At the the study of a defect in HSE06 (with r²SCAN's lattice and size correction) level, a S atom occupying an As lattice site (SAs) in Ga2Al7As9 (P6_3cm) shows a depth of the defect donor level from the conduction band edge (HSE06 hybrid functional) of 0.03 eV and a distance of the deepest charge transition level from the closer band edge, calculated with HSE06 of 0.03 eV.
At the r²SCAN+rVV10 level, CsNi20Sn4Te8 (P4/mmm) shows a calculated electronic band gap of 0.0 eV.
At the r2SCAN meta-GGA level, Sr5Ti4TaN10 (P4/n) shows a mean atomic volume of 15 A^3/atom.
At the r2SCAN meta-GGA level, Bi13O20 (I23) shows a mass density of 9.17 g cm⁻³, a ΔE vs. competing phases of 24 meV per atom and an atomisation energy per atom of 3.87 eV/atom.
At the r2SCAN meta-GGA level, Y3Sc7O14 (P1) shows a bulk modulus K of 180 GPa.
At the r²SCAN+U level, calcite-type FeBO3 (element: O) shows a formation energy of a surface O vacancy of 2.18 eV.
At the HSE06 hybrid DFT level, CaRhO3 (I4/m) shows a formation energy of -1.7 eV/atom.
At the HSE06 hybrid DFT level, LiBaAgSnS4 (I-4) shows a calculated direct gap E_g^dir of 2.73 eV and a calculated energy gap including spin-orbit interaction of 2.44 eV.
At the r2SCAN meta-GGA level, La2NdCuAl2O9 (Imma) shows a mass density of 6.87 g cm⁻³ and a ΔE vs. competing phases of 14 meV per atom.
At the DFT (PBEsol) level, an Y2Zr2O7 pyrochlore(111) slab (remark: may be polar) shows a surface energy σ of 1.3 J/m^2.
In the lab, GeS0.25Se0.75 (alloy, Pnma) shows a band gap of 1.27 eV (nanostructure, diffuse reflectance). At the HSE06 hybrid DFT level, Ge4Se3S (P63mc) shows a calculated electronic band gap of 0.3 eV.
According to HSE06 hybrid DFT, ordered In0.5Al0.5Se0.4375S0.5625 (P-1) has a calculated direct gap E_g^dir of 2.22 eV and a calculated energy gap including spin-orbit interaction of 2.15 eV.
According to DFT (PBEsol), Nd2NiSn (Cmcm) (remark: 4f levels left out) has a calculated electronic band gap of 0.0 eV.
According to HSEsol, Ba3SbBO3 (P6_3/mmc) has a net spin moment of 0.0 μB/atom.
According to r²SCAN+rVV10, LiAl6Sb6I (Pmn2_1) has a mean atomic volume of 30 A^3/atom.
According to r2SCAN meta-GGA, Ba2Sr2HfZr3O12 (Pm) has a net spin moment of 0.0 μB/atom.